Calculations on a CsNaPo(100) slab in P4/nmm, no. 129 (5.4 Å thick) with PET-MAD-S 1.6 (machine-learned potential) yield a surface energy of 0.25 J m⁻². With WC, we obtain for BaAg2Zn2 in I4/mmm (remark: without LO-TO splitting) a highest-frequency Γ mode without LO–TO splitting of 183 1/cm. With DFT-r2SCAN, we obtain for a neutral Mo-on-As antisite in MoPAs in C2/m (36-atom cell) an average outward displacement of the defect's nearest neighbors of -0.021 Å and a maximum displacement of a host atom from its unrelaxed position of 0.103 Å. With DFT (LDA), we obtain for hcp Ni in P63/mmc a density of states within about 0.2 eV of the Fermi energy of 2.030 states/eV per atom, a Fermi-surface average of vF of 1.916 10⁵ m/s, an electron spin polarization in an energy window around EF of -82.15 % and a maximum site-projected spin moment of 0.572 μB. Measurements on Ni (Fm-3m) find an ordered moment of 0.62 μB (for Ni, neutron scattering). With PBEsol+D3, we obtain for a Na substitutional on Ca (4-fold site) in Ca3SnF2 in Cmcm, no. 63 (sublattice concentration 1/12) (remark: doubtful: it includes the strain energy of another functional's geometry) a ΔE_sub of 1.18 eV. Calculations on MgPb2SSe2 in P3m1, no. 156 with sX-LDA yield a calculated smallest direct gap of 0.897 eV. Calculations on a CsAlH2(100) slab in Cmcm, no. 63 (11.9 Å thick) with DFT-HSE06 yield a surface energy of 0.30 J m⁻². With DFT-PBEsol, we obtain for a Cu substitutional on Ag in YPtAg2 in I4/mmm, no. 139 (sublattice concentration 1/18) a ΔE_sub of 0.30 eV. Calculations on Mo6CuPt in Pm-3 with MACE-MPA-0 (machine-learned potential) yield a transverse acoustic velocity vT in polycrystalline form of 2.698 km s⁻¹ and a ΘD (elastic) of 363.8 K. Calculations on Cd4AsSe2I in I-42m, no. 121 with DFT-r2SCAN (remark: doubtful) yield a direction-averaged hole mass mh (harmonic mean) of 0.236 mₑ. Calculations on the (010) surface of NaMoO3F in P21/m (3.7 Å film) with PET-MAD-S 1.6 (machine-learned potential) yield a surface energy of 0.35 J m⁻². With DFT-PBEsol, we obtain for a Sn substitutional on Ga in TaMn2Ga in P4/mmm, no. 123 (sublattice concentration 1/8) a ΔE_sub of 0.81 eV. With DFT-HSE06, we obtain for the (010) surface of RbKC2 in Pnma (14.3 Å film) a calculated smallest direct gap of 3.605 eV. Calculations on Ba3AlO in Pm-3m, no. 221 with DFT (LDA) yield a density of states within about 0.4 eV of the Fermi energy of 0.795 states/eV per atom. Calculations on a RuCoCuAl(110) slab in F-43m, no. 216 (6.1 Å thick) with DFT-HSE06 (remark: doubtful: it includes the strain energy of another functional's geometry) yield a surface energy of 1.68 J m⁻². With DFT-r2SCAN, we obtain for a Fe5O8(110) slab in C2/m, no. 12 (14.3 Å thick) a surface energy of 0.90 J m⁻². With DFT-r2SCAN, we obtain for InGa3S6 in P1 a ρ_calc of 3.748 g/cm³, an average distance from each atom to its closest neighbor of 2.275 Å, a lattice constant a of 6.575 Å, a b lattice parameter of 6.606 Å, a unit-cell parameter c of 7.091 Å and a mean separation ⟨d⟩ between gallium and its 4 closest neighbors of 2.293 Å. With DFT-HSE06, we obtain for a neutral Zn self-interstitial in LaCo2Zn5 in Immm, no. 71 (supercell of 32 atoms) a density of states within about 0.4 eV of the Fermi energy of 0.441 states/eV per atom. Calculations on an Au substitutional on Cu (site 2 of 4) in zeta-Cu10Sn3 in P63/m, no. 176 (sublattice concentration 1/20) with DFT (LDA) yield a density of states within about 0.4 eV of the Fermi energy of 0.233 states/eV per atom. With optB88-vdW, we obtain for a Hg substitutional on Al (site 1 of 2) in D022 TaAl3 (sublattice concentration 1/27) a density of states within about 0.4 eV of the Fermi energy of 0.208 states/eV per atom. Calculations on Hf substituting for Ni in B2 NiAl in Pm-3m (1 in 16) with DFT-PBEsol yield a density of states within about 0.4 eV of the Fermi energy of 0.544 states/eV per atom. With DFT-r2SCAN, we obtain for an isolated sheet of MnPt3O8 a conduction band minimum below the vacuum level of 5.81 eV. Calculations on a Co substitutional on Ca in davemaoite (CaSiO3) in Pm-3m, no. 221 (25% Co-doped) with DFT-PBEsol (remark: doubtful: the cell's symmetry or starting geometry may have kept it from a lower structure) yield a maximum site-projected spin moment of 2.627 μB. Calculations on CdGa4Bi4S in R3m, no. 160 with BEEF-vdW (remark: doubtful: it includes the strain energy of another functional's geometry) yield a heat of formation of -0.09 eV per atom. With HSE12s, we obtain for a Sr2Zn3O5(010) slab in Immm, no. 71 (6.3 Å thick) an IP of 5.42 eV. With DFT (LDA), we obtain for a Mg substitutional on Ti in HfGa2-type TiAl2 (25% Mg-doped) a density of states within about 0.4 eV of the Fermi energy of 0.444 states/eV per atom. With DFT-r2SCAN, we obtain for a FeNb2O6(010) slab in C2/m, no. 12 (3.7 Å thick) a conduction band minimum below the vacuum level of 3.82 eV. With DFT-HSE06, we obtain for a neutral O vacancy defect (next to 1 Co) in Sr2LaCoMnO7 in I4mm, no. 107 (supercell of 48 atoms) (remark: doubtful: the run may have ended in a false, metastable or unconverged electronic or spin state) a density of states within about 0.4 eV of the Fermi energy of 0.039 states/eV per atom, an electron spin polarization in an energy window around EF of 98.09 %, a net magnetic moment of the simulation cell (spin only) of 16 μB and a maximum site-projected spin moment of 2.987 μB. With DFT-r2SCAN, we obtain for the (110) surface of Ta2NbRu3 in P4/mmm (8.6 Å film) (remark: doubtful) a density of states within about 0.2 eV of the Fermi energy of 0.556 states/eV per atom. Calculations on a Cr substitutional on Nb in Nb3Ir in Pm-3n, no. 223 (sublattice concentration 1/24) with mBEEF (remark: doubtful: it includes the strain energy of another functional's geometry) yield a ΔE_sub of 0.91 eV. With DFT-HSE06, we obtain for RbTeS2 in P1, no. 1 a shear modulus (VRH average) of 5.11 GPa, a Hill Young's modulus EH of 13.43 GPa, a highest Γ-point phonon frequency of the simulation cell of 495.5 1/cm, a Poisson's ratio from the Hill-averaged bulk and shear moduli of 0.315, a longitudinal acoustic velocity (polycrystalline average) of 2.401 km s⁻¹ and a transverse acoustic velocity vT in polycrystalline form of 1.249 km s⁻¹. With HSEsol, we obtain for the (010) surface of Ag2ClBr in Fmm2 (11.8 Å film) a calculated smallest direct gap of 3.029 eV.